DFT results

Compound; Space group; Case; lab value; Method; Work function [eV]
trigonal Ta2Nb2BC (10-10) surface; #164; 5.4 Å slab; -; rev-vdW-DF2; 4.05
orthorhombic Ni2InSb (0 1 0) surface; #31; 6.1 Å slab; -; DFT-PBEsol; 4.13
tantalum disulphide; -; Nb on the Ta site in a sheet, doped with 8.33% niobium; -; DFT-PBEsol; 5.22
hexagonal PtCu (11-20) surface; #187; 6.8 Å slab; -; DFT-PBE; 4.75
orthorhombic W2GeSi3 (0 1 0) surface; #38; 6.9 Å slab; -; DFT-r2SCAN; 4.33
vanadium aluminium carbide MAX phase (10-10) surface; #194; 10.1 Å slab; -; DFT (LDA); 4.03
monoclinic Ru2CSi (1 0 0) surface; #4; 4.4 Å slab; -; DFT-PBE; 4.33
Rh; Fm-3m; (111) surface, 6.6 Å film; work function = 5.4 eV (fcc, (111) face); DFT-PBEsol; 5.21